Simulation summary

compound; symmetry; case; functional; remark; result; experiment
La-Ag-Au compound La₂Ag₃Au; Pmm2, #25; -; AM05; -; density of states within about 0.2 eV of the Fermi energy 0.825 states/eV per atom; -
Sr-Ca-Au-Ag compound Sr₃CaAu₆Ag₂; F222, #22; at a pressure of 2 GPa; LDA; -; computed E_gap 0.00 eV; -
Ba₂Ag₂Zn₄GaPb; C2, #5; -1.6% [010] uniaxial strain; WC; -; density of states within about 0.2 eV of the Fermi energy 0.452 states/eV per atom; -
C14H24Pb2; C2/m; -; HSE06+D3; doubtful; hole effective mass m_h* harmonically averaged over directions 3.232 m₀; -
coesite (SiO₂); -; (010)-plane biaxial strain: -1.6%; N12; -; effective mass of electrons 0.52 m₀; SiO2 (amorphous): electron mass 0.5 m_e (film, tunnelling effective mass, thermally grown thin oxide, Fowler-Nordheim tunnelling)
V4Cd5O12; C2/c; -; r²SCAN+rVV10; -; V/N 12.3 Å^3/atom; -
ScGe2SbTe5; P3m1; -1% biaxial strain in the (0001) plane; HSE06; -; computed lowest direct band-gap energy E_dir 0.682 eV; -
cubic V₃Si; -; -1.5% [111] uniaxial strain; PBEsol; -; V/N 12.5 Å^3/atom; unstrained V3Si (Pm-3n): volume 13.15 Å³/atom (diffraction)
titanium ruthenium carbide Ti₂RuC; P6₃/mmc, #194; -; PBEsol; without LO-TO splitting; highest Γ-point phonon frequency 620 1/cm; -
Co-Pt compound CoPt₂; I4₁/amd, #141; FM spin arrangement; PBEsol; -; V/N 13.7 Å^3/atom; -
Ti-Nb-Co-Cu compound TiNbCo₂Cu; P4₂/mnm, #136; -; PET-OMat-S (machine-learned potential); -; "G_H 54.39 GPa; Young's modulus E in the Hill approximation 147.2 GPa; highest Gamma-point phonon wavenumber of the calculated cell 291.9 1/cm; total energy with respect to the Pmc21-ordered phase -3.394 meV per atom; Poisson's ratio from the Hill-averaged bulk and shear moduli 0.354; longitudinal sound velocity v_l (polycrystalline) 5.564 km s⁻¹"; -
Ba-Rh-Zn compound BaRh₃Zn₂; P6/mmm, #191; -; HSE06; -; E_form -0.40 eV per atom; -
Ba-Mg-In-Ga compound Ba₃Mg₃In₂Ga; P6̄2m, #189; -; HSE03; -; computed E_gap 0.00 eV; -
LaCmBr₃Cl₃; P6̄, #174; +1.5% [112̄0] uniaxial strain; r²SCAN50; -; max. atomic spin moment m_s 6.655 μB; -
lutetium aluminum niobium oxide Lu₂AlNbO₇; Cm, #8; (001)-plane biaxial strain: +1.6%; PBEsol; doubtful; hole effective mass m_h* harmonically averaged over directions 3.517 m₀; -
strontium zirconium nitride Sr₂Zr₂N₅; P4/mmm, #123; -; LDA; without LO-TO splitting; highest Γ-point phonon frequency 793 1/cm; -
magnesium zirconium telluride MgZrTe₂; P6₃/mmc, #194; -; r2SCAN; -; computed E_gap 0.40 eV; -
Nb-W-Mo compound Nb₂W₃Mo₄; P3̄m1, #164; -; TM; -; density of states within about 0.2 eV of the Fermi energy 0.401 states/eV per atom; -
MoZn5; P-62m; -; PBEsol; -; computed E_gap 0.00 eV; -
ordered SrSe₀.₂₅Te₀.₇₅; Cmmm, #65; -; PBEsol; -; computed E_gap 1.55 eV; -
lithium bismuth selenide Li₃BiSe₄; I4̄2m, #121; -; LDA; doubtful; effective mass of electrons 0.59 m₀; -
barium copper selenide BaCu₂Se₂; Pnma, #62; (001)-plane biaxial strain: +1.2%; r2SCAN; -; "lattice parameter along the a axis 9.703 Å; lattice constant b 4.247 Å; lattice parameter c 10.70 Å; density ρ 6.364 g/cm^3; avg. NN distance r_NN 2.616 Å; minimum first-shell coordination distance d_min of Cu 2.470 Å"; BaCu2Se2 (Pnma): a = 9.575, b = 4.202, c = 10.755 Å (295 K, powder XRD, on the paper's own axes)
titanium silicide Ti₅Si; Cmmm, #65; -; r²SCAN+SOC; doubtful: the average over energy may be far from the value at the Fermi level itself, and can even change the other way; density of states within about 0.2 eV of the Fermi energy 0.970 states/eV per atom; -
strontium palladium antimonide Sr₂Pd₃Sb₄; P4̄m2, #115; -; r2SCAN; -; density of states within about 0.2 eV of the Fermi energy 0.390 states/eV per atom; -